Simulation summary

- Ba2Be3O5 (P321): HSE06 calculated least direct gap 4.51 eV
- wakefieldite (YVO4): r2SCAN calculated least direct gap 3.34 eV; vs experiment: band gap = 3.8 eV (zircon, single crystal, optical absorption and reflectance)